Computed values

When monoclinic H4CoO2BrCl in Cm, #8 (AFM, alternating (010) planes) is calculated with PBE, the crystal density is 2.695 g/cm3 and the mean nearest-neighbour (NN) spacing is 1.385 Å.

When tetragonal CsAuBr3 perovskite is calculated with r²SCAN, the crystal density is 5.414 g/cm3, the mean nearest-neighbour (NN) spacing is 2.762 Å, the cell parameter a is 7.802 Å, the c lattice constant is 11.48 Å and the mean distance between the Br site and its first-shell neighbors is 2.474 Å. When it is measured, a = 7.787 Å (tetragonal distorted perovskite, single crystal, 298 K, single-crystal X-ray diffraction).

We ran PBE on BaSnTi2O6 in P4mm and found that its crystal density is 5.368 g/cm3, its mean nearest-neighbour (NN) spacing is 2.018 Å, its cell parameter a is 3.879 Å, its c lattice constant is 9.205 Å and its Sn-site bond length averaged over the 12 nearest neighbours is 2.869 Å.

When LiF in Fm-3m is calculated with PBE, the crystal density is 2.575 g/cm3, the mean nearest-neighbour (NN) spacing is 2.030 Å, the cell parameter a is 4.059 Å and the F-site bond length averaged over the 6 nearest neighbours is 2.030 Å. In the lab, it shows a density of 2.638 g/cm³ (NaCl structure) and a = 4.02 Å (X-ray diffraction).

When Sn2CSi5 in P-42m is calculated with r²SCAN, the crystal density is 4.002 g/cm3, the mean nearest-neighbour (NN) spacing is 2.202 Å, the cell parameter a is 5.386 Å, the c lattice constant is 5.577 Å and the C-site bond length averaged over the 4 nearest neighbours is 2.027 Å.

We ran PBEsol on cubic zirconium oxide sulfide and found that its crystal density is 5.080 g/cm3. When it is measured, the density is 4.87 g/cm³ (cubic).

When hexagonal lanthanum sesquioxide in P-3m1, #164 is calculated with r²SCAN, the crystal density is 6.606 g/cm3, the mean nearest-neighbour (NN) spacing is 2.435 Å, the cell parameter a is 3.931 Å, the c lattice constant is 6.120 Å and the La-site bond length averaged over the 4 nearest neighbours is 2.385 Å. When it is measured, the density is 6.565 g/cm³ (hexagonal) and a = 3.93, c = 6.139 Å (powder X-ray diffraction).

We ran r²SCAN on tetragonal hafnium(IV) oxide and found that its crystal density is 10.65 g/cm3, its mean nearest-neighbour (NN) spacing is 2.051 Å, its cell parameter a is 3.561 Å, its c lattice constant is 5.174 Å and its minimum Hf–neighbor distance d_min is 2.051 Å. In the lab, HfO2 (phase not stated) shows a density of 10.2 g/cm³.

We ran PBE on monoclinic HfGeSi2O8 in Pm, #6 and found that its crystal density is 6.281 g/cm3, its mean nearest-neighbour (NN) spacing is 1.853 Å, its cell parameter a is 4.426 Å, its lattice constant b is 2.891 Å, its c lattice constant is 8.994 Å and its conventional unit cell angle β is 90.02 °.

We ran PBE+D3(BJ) on trigonal AuSbCl2I2 in P3m1, #156 and found that its crystal density is 6.054 g/cm3, its mean nearest-neighbour (NN) spacing is 2.878 Å, its cell parameter a is 4.338 Å, its c lattice constant is 10.83 Å and its Au-site bond length averaged over the 6 nearest neighbours is 2.883 Å.

We ran PBE on tetragonal PrPdInO4 in I4mm, #107 and found that its crystal density is 7.589 g/cm3, its mean nearest-neighbour (NN) spacing is 2.165 Å, its cell parameter a is 3.995 Å, its c lattice constant is 11.69 Å and its Pr-site bond length averaged over the 4 nearest neighbours is 2.343 Å.

When tetragonal LaScAl2O6 in P4/mmm, #123 is calculated with PBE, the crystal density is 5.340 g/cm3, the mean nearest-neighbour (NN) spacing is 2.015 Å, the cell parameter a is 5.284 Å, the c lattice constant is 3.718 Å and the Sc-site bond length averaged over the 12 nearest neighbours is 2.613 Å.

When tetragonal ordered CuIn0.5Ga0.5Te2 in I-4, #82 is calculated with PBEsol, the crystal density is 6.052 g/cm3, the mean nearest-neighbour (NN) spacing is 2.592 Å, the cell parameter a is 6.083 Å, the c lattice constant is 12.19 Å and the Te-site bond length averaged over the 4 nearest neighbours is 2.640 Å.

We ran PBEsol on orthorhombic ditantalum pentoxide (Ta2O5) in Pmmn, #59 and found that its crystal density is 7.583 g/cm3, its mean nearest-neighbour (NN) spacing is 1.929 Å, its cell parameter a is 3.845 Å, its lattice constant b is 13.02 Å, its c lattice constant is 3.867 Å and its minimum Ta–neighbor distance d_min is 1.903 Å. In experiments on Ta2O5 (phase not stated), the density is 8.2 g/cm³ (printed as specific gravity).

We ran PBEsol on fcc elemental ruthenium (remark: doubtful) and found that its crystal density is 12.56 g/cm3. Experiment gives Ru (hexagonal, P63/mmc) a density of 12.45 g/cm³.

We ran PBE on orthorhombic InAgO in Cmme, #67 and found that its crystal density is 6.370 g/cm3, its mean nearest-neighbour (NN) spacing is 2.165 Å, its cell parameter a is 6.420 Å, its lattice constant b is 8.460 Å, its c lattice constant is 4.582 Å and its Ag-site bond length averaged over the 2 nearest neighbours is 2.087 Å.

When orthorhombic VTaSi4 in Amm2, #38 is calculated with PBEsol, the crystal density is 6.912 g/cm3, the mean nearest-neighbour (NN) spacing is 2.484 Å, the cell parameter a is 3.547 Å, the lattice constant b is 3.469 Å, the c lattice constant is 13.44 Å and the V-site bond length averaged over the 10 nearest neighbours is 2.575 Å.

We ran PBEsol on Ti6CP5 in P2/m and found that its crystal density is 4.441 g/cm3, its mean nearest-neighbour (NN) spacing is 2.331 Å, its cell parameter a is 5.992 Å, its lattice constant b is 3.384 Å, its c lattice constant is 8.373 Å and its conventional unit cell angle β is 90.55 °.

When Pd4GeSi3 in Pm is calculated with PBE, the crystal density is 7.832 g/cm3, the mean nearest-neighbour (NN) spacing is 2.467 Å, the cell parameter a is 5.667 Å, the lattice constant b is 3.498 Å, the c lattice constant is 6.231 Å and the conventional unit cell angle β is 90.00 °.

We ran LDA on orthorhombic sodium metatantalate (NaTaO3) in Pnma, #62 (under 8 GPa pressure) and found that its crystal density is 7.787 g/cm3, its mean nearest-neighbour (NN) spacing is 2.009 Å and its minimum Ta–neighbor distance d_min is 1.951 Å. In the lab, NaTaO3 (perovskite type, Pnma) at ambient pressure shows a density of 7.119 g/cm³ (X-ray cell volume).

We ran PBE on cubic titanium(IV) carbide and found that its crystal density is 4.887 g/cm3, its mean nearest-neighbour (NN) spacing is 2.167 Å, its cell parameter a is 4.334 Å and its Ti-site bond length averaged over the 6 nearest neighbours is 2.167 Å. In the lab, it shows a density of 4.94 g/cm³ (theoretical density) and a = 4.31 Å (recommended value from several X-ray determinations).

When hexagonal HfMn6Ga6 in P6/mmm, #191 is calculated with PBEsol, the crystal density is 8.816 g/cm3, the mean nearest-neighbour (NN) spacing is 2.522 Å, the cell parameter a is 4.942 Å, the c lattice constant is 8.251 Å and the mean distance between the Ga site and its first-shell neighbors is 2.693 Å.

When trigonal ordered Sn0.875Si0.125 in P3m1, #156 is calculated with PBEsol, the crystal density is 5.439 g/cm3, the mean nearest-neighbour (NN) spacing is 2.741 Å, the cell parameter a is 4.517 Å, the c lattice constant is 14.85 Å and the Sn-site bond length averaged over the 4 nearest neighbours is 2.785 Å.

When Hf in P6/mmm is calculated with PBEsol, the crystal density is 13.91 g/cm3, the mean nearest-neighbour (NN) spacing is 2.910 Å, the cell parameter a is 4.912 Å, the c lattice constant is 3.059 Å and the mean distance between the Hf site and its first-shell neighbors is 3.130 Å. In the lab, Hf (hexagonal, P63/mmc) shows a density of 13.31 g/cm³ (298 K).

When hexagonal ferrous telluride (FeTe) in P6_3/mmc, #194 is calculated with PBEsol, the crystal density is 8.104 g/cm3, the mean nearest-neighbour (NN) spacing is 2.524 Å, the cell parameter a is 3.979 Å, the c lattice constant is 10.96 Å and the Fe-site bond length averaged over the 6 nearest neighbours is 2.612 Å. Experiment gives FeTe (P4/nmm) a density of 6.8 g/cm³.

When SrPbNd4O8 in Amm2 is calculated with PBE, the crystal density is 7.070 g/cm3, the mean nearest-neighbour (NN) spacing is 2.361 Å, the cell parameter a is 11.45 Å, the lattice constant b is 3.523 Å, the c lattice constant is 11.65 Å and the Nd-site bond length averaged over the 6 nearest neighbours is 2.395 Å.

When hexagonal TiNbP2 in P-6m2, #187 (under 6 GPa pressure) is calculated with PBE, the crystal density is 4.589 g/cm3, the mean nearest-neighbour (NN) spacing is 2.411 Å and the Ti-site bond length averaged over the 5 nearest neighbours is 2.418 Å.

When hexagonal HgAl3 in P-6m2, #187 is calculated with PBEsol, the crystal density is 6.499 g/cm3, the mean nearest-neighbour (NN) spacing is 2.842 Å, the cell parameter a is 3.008 Å, the c lattice constant is 9.178 Å and the Hg-site bond length averaged over the 12 nearest neighbours is 2.979 Å.

When trigonal ordered Cd0.5Hg0.5BeTe2 in P3m1, #156 is calculated with PBE, the crystal density is 6.003 g/cm3, the mean nearest-neighbour (NN) spacing is 2.559 Å, the cell parameter a is 4.317 Å, the c lattice constant is 14.42 Å and the mean distance between the Te site and its first-shell neighbors is 2.602 Å.

We ran PBEsol on cubic perovskite BaNbO3 and found that its crystal density is 6.833 g/cm3, its mean nearest-neighbour (NN) spacing is 2.206 Å, its cell parameter a is 4.074 Å and its Ba-site bond length averaged over the 12 nearest neighbours is 2.881 Å. In the lab, BaNbO3 (Pm-3m) shows a = 4.039 Å (diffraction).

When hexagonal Zr3Si3N8 in P-6, #174 is calculated with PBE, the crystal density is 4.022 g/cm3, the mean nearest-neighbour (NN) spacing is 1.843 Å, the cell parameter a is 8.407 Å, the c lattice constant is 3.170 Å and the Zr-site bond length averaged over the 4 nearest neighbours is 2.049 Å.

We ran PBEsol on monoclinic Bi4NO4Br in C2/m, #12 and found that its crystal density is 9.230 g/cm3, its mean nearest-neighbour (NN) spacing is 2.310 Å, its cell parameter a is 11.84 Å, its lattice constant b is 3.596 Å, its c lattice constant is 8.529 Å and its conventional unit cell angle β is 99.92 °.